Computed values

| Compound | Symmetry | System | measured | Method | Remark | Calculated smallest direct gap [eV] |
|---|---|---|---|---|---|---|
| CdSnO2 | P4/nmm | at 1.5 GPa | - | HSE06@PBE | - | 1.690 |
| Sn<sub>3</sub>S<sub>2</sub>Se | C2/m, no. 12 | uniaxial [001] strain of +1% | - | HSE06@PBE | - | 0.572 |
| ordered Cd<sub>0.5</sub>Zn<sub>0.5</sub>O | P3m1, no. 156 | strained +1.5% in shear between [0001] and [1-100] | - | PBE0 | - | 1.963 |
| clausthalite (lead(II) selenide) | - | -1.6% biaxial strain parallel to (001) | unstrained PbSe (rocksalt, Fm-3m): smallest direct gap 0.29 eV (300 K, direct) | HSE | - | 0.771 |
| indium gallium zinc oxide | R3m, no. 160 | - | InGaZnO4 (R-3m): band gap 3.5 eV (single crystal) | PBE0 | - | 3.846 |
| Al<sub>2</sub>HgS<sub>4</sub> | Fd-3m, no. 227 | - | - | r²SCAN | - | 1.777 |
| CaRb<sub>2</sub>H<sub>2</sub>Cl<sub>2</sub> | P4/mmm, no. 123 | - | - | r2SCAN+rVV10 | - | 4.178 |
| ordered In<sub>0.5</sub>Al<sub>0.5</sub>N | P3m1, no. 156 | - | In0.5Al0.5N (alloy, wurtzite, P63mc): optical gap 2.56 eV (film, sputtered on sapphire, degenerate n-type 10^20-10^21 cm-3, Burstein-Moss shifted) | PBE0@PBE | - | 2.265 |
| TiSSe | P3m1 | on the lattice of HfSSe | - | PBE+D3(BJ) | doubtful: the gap is so narrow that the bands may be crossed or inverted | 0.249 |
| rock-salt RbH | Fm-3m | +1.5% biaxial strain in the (001) plane, other dimensions held | unstrained RbH (Fm-3m): band gap 4.91 eV (powder, optical transmission) | GW (G0W0 from PBE) | - | 5.132 |
| GeBi<sub>3</sub>SbTe<sub>7</sub> | P3m1, no. 156 | - | - | optB88-vdW | - | 0.372 |
| Zr<sub>2</sub>Sr<sub>3</sub>O<sub>7</sub> | I4/mmm, no. 139 | lattice fixed to that of Sr<sub>3</sub>Ti<sub>2</sub>O<sub>7</sub> | - | GGA-PBEsol | - | 3.436 |
| lanthanum yttriate | P3m1, no. 156 | +1.5% biaxial strain parallel to (10-10) | - | HSE06@PBE | - | 6.332 |
| tungstic oxide | P4/nmm, no. 129 | uniaxial [110] strain of +2% | unstrained WO3 (P21/c): smallest direct gap 3.5 eV (direct optical gap, photoelectrochemical) | HSE06@PBE | - | 2.175 |
| rock-salt BaTe | Fm-3m | +3.6% uniaxial strain along [001] | - | GGA-PBEsol | - | 1.785 |
| Sn<sub>2</sub>PbCaO<sub>6</sub> | Amm2, no. 38 | - | - | PBE0 | - | 4.335 |
| Al<sub>2</sub>BiScO<sub>6</sub> | I-42m, no. 121 | P = 5 GPa | - | GGA-PBE | - | 2.829 |
| ordered Ba<sub>0.5</sub>Sr<sub>0.5</sub>TiO<sub>3</sub> | P4/mmm, no. 123 | - | Ba0.5Sr0.5TiO3 (alloy, Pm-3m): smallest direct gap 3.96 eV (film, optical transmittance) | LDA | - | 2.000 |
| NaCl-type caesium chloride | - | P = 2 GPa | CsCl (Pm-3m) at ambient pressure: band gap 8.3 eV | GW (G0W0 from PBE) | - | 7.747 |
| alpha-germanium monotelluride | - | - | - | r²SCAN | - | 0.744 |
| CaAg<sub>2</sub>O<sub>2</sub> | C2/c, no. 15 | - | - | HSE06@PBE | - | 2.442 |
| TlO<sub>4</sub>Cl | F-43m, no. 216 | (110)-plane biaxial strain: +2.25%, cell clamped out of plane | - | GGA-PBE | - | 4.465 |
| ordered Ba<sub>0.5</sub>Sr<sub>0.5</sub>ZrO<sub>3</sub> | P4/mmm, no. 123 | strained +2.25% in shear between [100] and [001] | - | GGA-PBEsol | - | 3.367 |
| zinc-blende GaP | F-43m | - | smallest direct gap 2.74 eV (approximate) | HSE06+D3(BJ) | - | 2.899 |